Simulation summary

Task: estimate the PET-MAD-S 1.6 (machine-learned potential) result for Al4Sr (space group I4/mmm, no. 139) (under uniaxial strain of +1.5% in the [001] direction).
Answer: volume per atom 22 Å^3/atom

Task: estimate the MACE-MPA-0 (machine-learned potential) result for FeCo2MnNi4 (space group P-4m2).
Answer: volume per atom 11 Å^3/atom

Task: estimate the PBE+D3(BJ) result for beta-InSe (space group P63/mmc, no. 194).
Answer: volume per atom 29 Å^3/atom

Q: What does PET-MAD-S 1.6 (machine-learned potential) give for wurtzite GaSb (P = 2 GPa)?
A: The volume per atom is 28 Å^3/atom.

Q: What does PBE+D3(BJ) give for GaAlAsSb (space group R3m) (-1% biaxial strain in the (0001) plane)?
A: The volume per atom is 26 Å^3/atom.

Q: What does GFN1-xTB (tight binding) give for α-Ga2O3 (space group R-3c, no. 167) (under uniaxial strain of +1.2% in the [11-20] direction)?
A: The volume per atom is 10 Å^3/atom.
Experimentally, unstrained Ga2O3 (C2/m) has a volume of 10.44 Å³/atom (273 K, diffraction).

Q: What does DFT (PBEsol) give for IrNi3Si8 (space group P4/mmm)?
A: The volume per atom is 14 Å^3/atom.

Q: What does MACE-MPA-0 (machine-learned potential) give for RuHfSr3O7 (space group I4mm, no. 107) (-0.8% biaxial strain parallel to (001))?
A: The volume per atom is 14 Å^3/atom.